At the PBE0 level, 3C-carborundum [F-43m] shows a computed smallest direct gap of 6.497 eV. In experiments on it, the smallest direct gap is 6.0 eV (3C, 298 K).
At the PBE0 level, perovskite lutetium chromite (remark: not the ground state) shows a computed energy band gap of 4.98 eV.
According to DFT-PBEsol, A-type lutetium(III) oxide [P-3m1] has an ε<sub>s</sub> of 20.1. When Lu2O3 (cubic, Ia-3) is measured, the static permittivity is 12.5 (bulk value).
According to PBE+D3(BJ), B<sub>4</sub>N<sub>3</sub>P [Imm2] has a lowest zone-centre optic mode frequency (negative when imaginary) of -197.7 cm^-1.
According to PBE+D3(BJ), ZrPtS2Se2 [Pm] has a ρ of 6.727 g/cm3, an average nearest-neighbor distance ⟨d<sub>NN</sub>⟩ of 2.487 Å, an a-axis length of 5.766 Å, a unit cell dimension b of 3.665 Å, a cell parameter along the c axis of 5.940 Å and a cell angle beta (conventional cell) of 90.86 °.
According to DFT (LDA), Co<sub>3</sub>Au [Pm-3m] has a mean atomic volume of 11.9 A^3/atom.
At the HSE06@PBE level, Ba<sub>3</sub>HfSn<sub>2</sub>O<sub>9</sub> [P4/mmm] (-3% biaxial strain in the (001) plane) shows a computed smallest direct gap of 3.794 eV.
At the PET-OMAD-S (machine-learned potential) level, hcp copper (-2% biaxial strain in the (0001) plane) (remark: without LO-TO splitting) shows an ω<sub>max</sub>(Γ) of 255 cm^-1.
At the DFT (LDA) level, TaPF [Cmmm] shows a near-Fermi-level density of states (DOS, window half-width ≈ 0.2 eV) of 0.420 states/eV per atom.
At the DFT-PBE level, NiCoIrAl<sub>3</sub> [P4mm] shows a ρ of 8.593 g/cm3, an average nearest-neighbor distance ⟨d<sub>NN</sub>⟩ of 2.517 Å, an a-axis length of 2.946 Å, a cell parameter along the c axis of 8.700 Å and an Ir-site bond length averaged over the 14 nearest neighbours of 2.750 Å.
According to DFT-PBEsol, Fe4AsP [P4mm] (+2.4% biaxial strain in the (001) plane) (remark: doubtful) has a strain-induced change in total energy of 10.44 meV atom⁻¹.
At the DFT-PBEsol level, KLaMg2O4 [P4/mmm] (+1.5% biaxial strain in the (001) plane) shows an a-axis length of 4.096 Å, a cell parameter along the c axis of 7.082 Å, a ρ of 4.061 g/cm3, an average nearest-neighbor distance ⟨d<sub>NN</sub>⟩ of 2.219 Å, a shortest Mg–X distance (X in the first shell) of 2.054 Å and a distance from magnesium to the furthest atom in its first coordination sphere of 2.054 Å.
According to DFT-PBEsol, CaMg4La [F-43m] has a near-Fermi-level density of states (DOS, window half-width ≈ 0.2 eV) of 0.648 states/eV per atom.
At the DFT (LDA) level, Pt<sub>2</sub>Bi<sub>2</sub>Te<sub>5</sub> [P-3m1] shows a near-Fermi-level density of states (DOS, window half-width ≈ 0.2 eV) of 0.520 states/eV per atom.
At the optB88-vdW level, HgTe (mercuric telluride) [P6<sub>3</sub>/mmc] shows a Θ<sub>D</sub> (elastic) of 108.0 K. Experimentally, HgTe (F-43m) has a Debye temperature of 147.5 K.
According to PET-OMat-S (machine-learned potential), rock-salt NaCl [Fm-3m] (at 3 GPa) has a mean atomic volume of 20.9 A^3/atom. Experiment gives NaCl (Fm-3m) at ambient pressure a volume of 22.19 Å³/atom (diffraction).
According to DFT-r2SCAN, a 2D slab of MoTe<sub>2</sub> (molybdenum(IV) telluride) (+1% biaxial strain in its plane) has a computed energy band gap of 1.05 eV.
According to PBE+D3(BJ), Zr<sub>2</sub>Pt<sub>3</sub>S<sub>2</sub>Se<sub>8</sub> [P-3m1] (+1.2% uniaxial strain along [11-20]) has an a-axis length of 3.720 Å, a cell parameter along the c axis of 26.79 Å, a ρ of 7.514 g/cm3, an average nearest-neighbor distance ⟨d<sub>NN</sub>⟩ of 2.549 Å, a shortest Pt–X distance (X in the first shell) of 2.506 Å and a distance from platinum to the furthest atom in its first coordination sphere of 2.523 Å.
At the DFT-PBEsol level, ZnSnPbCl<sub>6</sub> [P312] shows an E<sub>f</sub> of -1.03 eV per atom.
According to DFT-PBE, BaPbZr2O6 [Amm2] has a directional harmonic mean hole mass ⟨1/m<sub>h</sub>*⟩⁻¹ of 1.655 m₀.
At the mBJ level, Li<sub>2</sub>HfWO<sub>6</sub> [R3] shows a computed energy band gap of 4.28 eV.
According to PET-OMat-S (machine-learned potential), ZrMnC [I-4m2] has a mean atomic volume of 13.9 A^3/atom.
According to r2SCAN+D3(BJ), a 2D slab of In<sub>3</sub>GaSe<sub>4</sub> has a computed smallest direct gap of 1.843 eV.
At the DFT (LDA) level, LiBSe2 [P3m1] shows a lowest zone-centre optic mode frequency (negative when imaginary) of 61.58 cm^-1.
According to r2SCAN+rVV10, MnCo<sub>7</sub> [P4/mmm] has a near-Fermi-level density of states (DOS, window half-width ≈ 0.2 eV) of 0.863 states/eV per atom, a spin polarization ratio near the Fermi energy of -67.44 % and a largest single-site spin moment (m<sub>max</sub>) of 3.208 μ_B.
According to DFT-r2SCAN, TaTiNb<sub>2</sub>Cu<sub>4</sub> [P4mm] has an a-axis length of 3.189 Å, a cell parameter along the c axis of 11.68 Å, a ρ of 9.350 g/cm3, an average nearest-neighbor distance ⟨d<sub>NN</sub>⟩ of 2.621 Å, a shortest Cu–X distance (X in the first shell) of 2.567 Å and a distance from copper to the furthest atom in its first coordination sphere of 2.707 Å.
At the DFT-HSE06 level, a 2D slab of WMoSe<sub>4</sub> (remark: doubtful: the k-points may have missed a band edge, or a crossing of bands) shows a computed energy band gap of 0.34 eV.
At the DFT (LDA) level, Pb<sub>3</sub>Si<sub>5</sub> [Amm2] shows an E<sub>f</sub> of 0.30 eV per atom.
According to DFT-r2SCAN, NaV<sub>6</sub>O<sub>15</sub>F [Amm2] has a largest single-site spin moment (m<sub>max</sub>) of 0.000 μ_B.
According to DFT-PBE, Rb<sub>4</sub>Ca<sub>3</sub>CdCl<sub>12</sub> [Im-3m] has a computed smallest direct gap of 4.743 eV.
According to GFN1-xTB (tight binding), SnGe<sub>9</sub>Si<sub>2</sub> [P3m1] (+2.4% biaxial strain in the (0001) plane) has a mean atomic volume of 25.3 A^3/atom.
According to DFT-PBEsol, zirconium sulfocarbide MAX phase (at 5 GPa) has a ΔV/V of -2.583 %.